First-principles data

* rutile germanium oxide (P42/mnm, No. 136), neutral germanium-site vacancy, 48-atom simulation cell: DFT (r2SCAN) average outward relaxation of the first-neighbor shell around the defect 0.079 Å, maximum displacement of a host atom from its unrelaxed position 0.114 Å
* orthorhombic-I HfO2 (Pbca), (001) surface, 5.0 Å film: HSE06@PBE EA 3.54 eV; vs measured: HfO2 (phase not stated): electron affinity 2.7 eV
* TaTi2C3(0 1 0) slab (Immm, No. 71), film 8.8 angstroms in thickness: DFT (PBEsol) work function Φ 4.06 eV
* 4H-tin(IV) sulfide (P63mc, No. 186), 2D sheet, 1 ML: PBE+D3 EA 5.25 eV; vs measured: SnS2 (P-3m1): electron affinity 4.16 eV (single crystal, 300 K, slight surface contamination, possible band bending, XPS and IPES)
* ordered Ta0.5Nb0.5C (R-3m, No. 166), neutral antisite tantalum on the niobium sublattice, 28 atoms per supercell, pure elements as reference: PET-MAD-S 1.6 (machine-learned potential) E_form -0.08 eV
* ordered PbSe0.5Te0.5(11-20) slab (R-3m, No. 166), film 6.6 angstroms in thickness: BLYP ionisation energy 4.06 eV
* HgAl2S4 (P-42m, No. 111): DFT (r2SCAN) calculated largest spacing between adjacent energy levels near the Fermi level 1.704 eV, calculated E_gap (HOMO-LUMO) 1.704 eV
* strontium nickel tungstate (I4/m, No. 87), substitutional chlorine impurity at the oxygen site (6-fold site), on 1 of 18 sublattice sites: HSEsol (remark: doubtful) calculated largest spacing between adjacent energy levels near the Fermi level 2.849 eV, calculated E_gap (HOMO-LUMO) 0.000 eV, M_tot per cell 5 Bohr magnetons, highest spin moment of any atom 1.711 Bohr magnetons; vs measured: Sr2NiWO6 (I4/m): optical gap 3.17 eV (from a Tauc plot for direct transitions, at room temperature, by diffuse reflectance, on a powder)